laitakarite (Bi4Se3), neutral Bi vacancy (next to 3 Bi and 3 Se), under +0.8% of biaxial strain in the (0001) plane, 28-atom cell / PBE+D3(BJ) / computed energy gap between occupied and unoccupied states: 0.000 eV
monoclinic Al4AsP3 (Pm) / PBE / reciprocal of the direction-averaged inverse hole effective mass: 0.230 m_0 / G_H: 40.90 GPa / aggregate Young's modulus Y (VRH): 102.8 GPa / maximum zone-centre phonon frequency ω_max of the modelled cell: 438.3 1/cm / alloy formation enthalpy from the R-3m parent compounds AlP and AlAs: 10.31 meV per atom / Poisson's ratio ν_H in the Hill approximation: 0.256
NiAs-type magnesium sulfide, Li-for-Mg substitution, 1 in 18 / PET-OMat-S (machine-learned potential) / substitution energy E_sub: 0.28 eV
Cs2PdI6 (I4/mmm), (100) surface, 4.4 Å film / PBEsol / surface energy γ: 0.14 J/m2
triclinic Ba3SrMo4O16 (P1) / r2SCAN+rVV10 / computed widest gap in the density of states around E_F: 4.386 eV / computed energy gap between occupied and unoccupied states: 4.386 eV
rhombohedral InAlO3 (R32) / PBE+D3(BJ) / heat of formation: -2.25 eV atom⁻¹
half-Heusler LiCdP (F-43m) / PBE / maximum zone-centre phonon frequency ω_max of the modelled cell: 316.9 1/cm
orthorhombic GeSiO4 (Cmmm), (010) slab, 6.1 Å film / PBEsol / surface energy γ: 0.93 J/m2
orthorhombic MgCdTeSe (I212121) / PBEsol / reciprocal of the direction-averaged inverse hole effective mass: 0.300 m_0 / alloy formation enthalpy from the I-42d parent compounds MgCdTe2 and MgCdSe2: 14.51 meV per atom
ferroelectric lithium niobate / PBE / computed widest gap in the density of states around E_F: 3.426 eV / computed energy gap between occupied and unoccupied states: 3.426 eV; vs expt.: band gap = 4.2 eV (trigonal, single crystal)
orthorhombic MgZnSiO4 (Imma) / PBEsol / electron effective mass: 0.32 m_0
h-TiAl2 / PET-MAD-S 1.6 (machine-learned potential) / average volume per atom: 15.7 Å^3/atom; vs expt.: volume = 16.09 Å³/atom (diffraction)
rhodium germanide, (100) film, about 9 Å thick, with Sb for the outermost Ge / r²SCAN / vacuum work function: 4.52 eV
Hf2Ti2AuZn (Cm) / PET-OMat-S (machine-learned potential) / G_H: 51.63 GPa / aggregate Young's modulus Y (VRH): 134.6 GPa / maximum zone-centre phonon frequency ω_max of the modelled cell: 252.5 1/cm / alloy formation enthalpy from the C2/m parent compounds Hf4AuZn and Ti4AuZn: 13.31 meV per atom
monoclinic CoCu (C2/m) / PET-OMat-S (machine-learned potential) / G_H: 55.89 GPa / aggregate Young's modulus Y (VRH): 151.0 GPa / Poisson's ratio ν_H in the Hill approximation: 0.351 / longitudinal acoustic velocity (polycrystalline average): 5.216 km/s / aggregate shear-wave velocity V_S: 2.498 km/s / Debye temperature Θ_D from the average sound velocity: 372.1 K
TiRuV2O6 (R3) / LDA / density of states within about 0.4 eV of the Fermi energy: 0.617 states/eV per atom / spin polarisation of the electronic states near the Fermi level: 48.33 % / maximum spin magnetic moment on a single atom: 1.605 μ_B